First-principles data

SevenNet-0 (machine-learned potential) predicts that LuYAl2O6 (space group P-3m1) has a wavenumber of the lowest-lying optical phonon at the Brillouin zone centre (negative if imaginary) of 93.33 cm^-1.

r2SCAN predicts that WMoN (space group Imma) has a mean density of states in a window of roughly ±0.2 eV centred on E_F of 0.478 states/eV per atom.

PET-OMat-S (machine-learned potential) gives C1 Hf3 N4 Ti2 (space group R3m, #160) a formation enthalpy of -1.63 eV/atom.

LDA predicts that S3 Se5 Sn4 (space group Cm, #8) has a hole effective mass m_h* harmonically averaged over directions of 0.745 m_0.

PBE predicts that Al1 O3 Y1 (space group C2/m, #12) has a formation enthalpy of -3.14 eV/atom. In experiments on Al1 O3 Y1 (perovskite, Pnma), the formation enthalpy is -1813.4 kJ/mol (298 K).

PBE+D3(BJ) gives Hg1 Te1 (space group P6₃/mmc, #194) (remark: doubtful: it includes the strain energy of another functional's geometry) a relative energy E_rel (reference: P3221 structure) of 128.1 meV/atom.

PBEsol predicts that Mg1 O3 Zr1 (space group Pnma, #62) has a hole effective mass m_h* harmonically averaged over directions of 0.864 m_0.

CHGNet 0.3.0 (machine-learned potential) gives Fe3 Si1 (space group Pm3̄m, #221) a cell volume per atom of 10.9 Å3/atom. Experiment gives Fe3 Si1 (Fm-3m) a volume of 11.24 Å³/atom (diffraction).

vdW-DF2 gives Cu2 Sb1 (space group P4/nmm, #129) (-1% axial strain in the [110] direction) a cell volume per atom of 19.0 Å3/atom. Experiment gives unstrained Cu2 Sb1 (P4/nmm) a volume of 16.28 Å³/atom (diffraction).

optB88-vdW predicts that ReSTe (space group R3m) has a wavenumber of the lowest-lying optical phonon at the Brillouin zone centre (negative if imaginary) of 112.1 cm^-1.

PET-OMAD-S (machine-learned potential) predicts that cubic perovskite KMgF₃ (+1.2% (001) biaxial strain) has a strain energy E_s of 1.701 meV/atom and a mean in-plane stress σ_∥ (positive = tensile) of 1.736 GPa.

PBE predicts that Ca1 O3 Zr1 (space group P4mm, #99) (remark: without LO-TO splitting) has a highest Γ-point phonon frequency of 590 cm^-1.

PBE+D3(BJ) gives Cd1 Mg4 Te5 (space group R3m, #160) a formation enthalpy of -0.70 eV/atom.

LDA gives Cd3 Se2 Te2 Zn1 (space group Cm, #8) (-1% axial strain in the [001] direction) an electron effective mass m* of 0.05 m_0.

RPBE predicts that SrZrFe4 (space group F-43m) (no spin) has a mean density of states in a window of roughly ±0.2 eV centred on E_F of 2.286 states/eV per atom.

r2SCAN gives a sheet of WSSe (+1.2% biaxial strain in its plane) a wavenumber of the lowest-lying optical phonon at the Brillouin zone centre (negative if imaginary) of 201.0 cm^-1.

rVV10 predicts that Bi1 Ge1 Sb1 Te4 (space group R3̄m, #166) ([11̄00] axis strained by +2%, remaining dimensions unchanged) has a hole effective mass m_h* harmonically averaged over directions of 0.096 m_0, a strain energy E_s of 3.217 meV/atom and a tension-positive uniaxial stress of 1.452 GPa.

PBE+U gives Gd1 P6 Pt4 (space group C2/c, #15) a lattice parameter a of 8.201 Å, a unit-cell parameter b of 8.112 Å, a c of 11.51 Å and a conventional unit cell angle β of 90.70 degrees.

PBE gives L12 Pt₃Al a second-order elastic constant C44 of 112.8 GPa, a ν (Hill average) of 0.319, a polycrystalline longitudinal sound velocity of 4.548 km s⁻¹, a polycrystalline shear wave velocity of 2.346 km s⁻¹ and a Θ_D (elastic) of 316.9 K.

PBE gives Al3 Ga1 In1 N5 (space group R3m, #160) a cell volume per atom of 11.9 Å3/atom.

r2SCAN gives Al2 Nb1 Ni9 (space group P4/mmm, #123) (remark: doubtful) a mean density of states in a window of roughly ±0.4 eV centred on E_F of 0.481 states/eV per atom.

PBE gives Er1 S1 (space group Fm3̄m, #225) ([001] axis strained by +2.4%, remaining dimensions unchanged) (remark: not the ground state) a mean density of states in a window of roughly ±0.2 eV centred on E_F of 3.663 states/eV per atom, a mean carrier speed at the Fermi energy of 0.595 10⁵ m/s, a near-E_F spin polarization of -94.29 %, a largest local magnetic moment (spin contribution) of 2.295 Bohr magnetons, a strain energy E_s of 6.249 meV/atom and a tension-positive uniaxial stress of 3.770 GPa.

WC predicts that Te2 Tl1 Y1 (space group I4/mcm, #140) (remark: doubtful: it includes the strain energy of another functional's geometry) has a formation enthalpy of -0.86 eV/atom.

HSE06@PBE predicts that C8 Si7 Sn1 (space group P3m1, #156) has a calculated band gap of 1.77 eV.

PBEsol predicts that Ir1 Na4 O6 Ru1 (space group C2, #5) ([100] axis strained by +1.5%, remaining dimensions unchanged) has a largest local magnetic moment (spin contribution) of 1.499 Bohr magnetons, a strain energy E_s of 1.332 meV/atom and a tension-positive uniaxial stress of 2.907 GPa.

rVV10 predicts that Cd1 O4 Sn3 (space group P4mm, #99) has an electron effective mass m* of 1.03 m_0.

PET-MAD-S 1.6 (machine-learned potential) gives Au1 In3 P4 (space group Pmmm, #47) (remark: without LO-TO splitting) a highest Γ-point phonon frequency of 208 cm^-1.

PBEsol predicts that Cu1 Zr1 (space group Cm, #8) (+1% (010) biaxial strain) has a mean density of states in a window of roughly ±0.2 eV centred on E_F of 1.016 states/eV per atom, a strain energy E_s of 1.783 meV/atom and a mean in-plane stress σ_∥ (positive = tensile) of 1.699 GPa.

MEAM (force field) predicts that Fe1 Mn1 Ni6 (space group P4/mmm, #123) (+1.2% axial strain in the [001] direction) has a cell volume per atom of 11.3 Å3/atom.

PET-MAD-S 1.6 (machine-learned potential) predicts that Ge1 N8 Si5 (space group Pm, #6) has a cell volume per atom of 10.7 Å3/atom.

HSE06@PBE predicts that As1 Na3 S4 (space group P4̄2₁c, #114) has a calculated band gap of 2.54 eV.

PBE predicts that Hf5 N6 Nb1 (space group C2/m, #12) (+1.5% (001) biaxial strain) has a lattice parameter a of 14.14 Å, a unit-cell parameter b of 3.243 Å, a c of 6.333 Å, a ρ_calc of 12.59 g cm⁻³, a nearest-neighbor distance averaged over all atoms of 2.248 Å and a distance from niobium to the closest atom in its first coordination shell of 2.295 Å.